First-principles data

| Compound | Space group | System | experiment | Theory | Cell volume per atom [Å^3/atom] |
|---|---|---|---|---|---|
| rock-salt zirconium carbide | - | +3% biaxial strain in the (110) plane | unstrained ZrC (Fm-3m): volume 12.98 Å³/atom (298 K, diffraction) | MS2 | 13.5 |
| trigonal KLaPbF₆ | P3 | - | - | PBEsol | 15.3 |
| cubic aluminum vanadate | F-43m | - | - | r2SCAN | 21.0 |
| AlGaO2Cl2 | Pmm2 | - | - | r2SCAN+D3(BJ) | 15.3 |